Compound  Symmetry  System  Method  Remark  Volume [Å3/atom]  lab value
In2GaAlO6  P-6m2  +1% biaxial strain in the (0001) plane  DFT (PBE)  -  11.8  -
NiFe  R3̄m  -1.6% biaxial strain in the (0001) plane  EAM (force field)  -  10.4  unstrained NiFe (P4/mmm): volume 11.49 Å³/atom (diffraction)
Pb2ZrTiO6  P4mm  -  LDA+U  doubtful: it relaxed to a cell whose proportions differ from the given one's by over 8%  13.1  -
PbZnSSe  P4/mmm  -  DFT (PBEsol)  -  22.3  -